First-principles data

cristobalite-type BPO4 (space group I-4), +1.6% biaxial strain in the (001) plane, other dimensions held
functional: mBJ
remark: doubtful
hole effective mass mh* harmonically averaged over directions: 5.174 m_e

In1 N5 Sc3 Y1 (space group Cmcm)
functional: revPBE
remark: doubtful: it includes the strain energy of another functional's geometry
energy difference ΔE with respect to the I4mm ordered configuration: 2.977 meV per atom

Au2 Ge1 In1 La2 (space group P3m1), +2% uniaxial strain parallel to [1-100]
functional: DFT-r2SCAN
cell parameter a: 4.696 Å
c: 8.084 Å
ρ_calc: 9.385 g/cm^3
average nearest-neighbor distance: 2.873 Å
d_min(Au–first shell): 2.730 Å
d_max from Au to its first coordination shell: 2.780 Å

α-trisilicon tetranitride (space group P31c), -2.25% (0001) biaxial strain
functional: DFT-PBEsol
theoretical bandgap energy: 4.9 eV
observed: unstrained Si3N4 (P31c): optical gap = 5.6 eV (powder, diffuse reflectance edge)

Ag2 Al2 Au3 Cu2 (space group P3m1)
functional: DFT-PBEsol
DOS near EF (about ±0.2 eV): 0.280 states/eV per atom

In5P4As (space group Imm2)
functional: GFN1-xTB (tight binding)
mean atomic volume: 27 Å3/atom

Cd2 S1 Se1 (space group P3m1)
functional: DFT-PBE
lowest ω_opt(Γ) (< 0 if imaginary): 35.68 cm^-1

Cs2 Nb1 O6 Ta1 (space group Pmm2)
functional: HSE06@PBE
theoretical bandgap energy: 3.9 eV

B2 Cr2 Rh1 (space group Pnnm)
functional: DFT-PBE
maximum spin magnetic moment on a single atom: 0.040 μ_B

calcite-type gallium orthoborate
functional: DFT-PBE
mean atomic volume: 9 Å3/atom
observed: volume = 8.53 Å³/atom (100 K, diffraction)

Mg6 O5 S1 (space group P2/m), -2.25% uniaxial strain parallel to [010]
functional: DFT (LDA)
remark: doubtful
hole effective mass mh* harmonically averaged over directions: 0.516 m_e

stannic sulfide (space group Fd-3m), +1.5% (001) biaxial strain
functional: HSE06@PBE
theoretical bandgap energy: 1.9 eV
observed: unstrained SnS2 (2H polytype, hexagonal layered, P-3m1): band gap = 2.25 eV (single crystal, 300 K, FTIR optical absorption)

Ga2 Ge1 Se2 Te2 (space group I-4m2)
functional: SevenNet-0 (machine-learned potential)
lowest ω_opt(Γ) (< 0 if imaginary): -119.2 cm^-1

yttrium indate (space group R3c)
functional: DFT-HSE06
theoretical bandgap energy: 4.2 eV
observed: YInO3 (P63cm): band gap = 3.8 eV (powder, diffuse reflectance edge)

Al6 Ga1 Sb7 (space group R3m)
functional: DFT-PBE
enthalpy of formation: -0.2 eV per atom

Mn2 Si2 Y1 (space group I4/mmm)
functional: DFT-PBEsol
mean atomic volume: 15 Å3/atom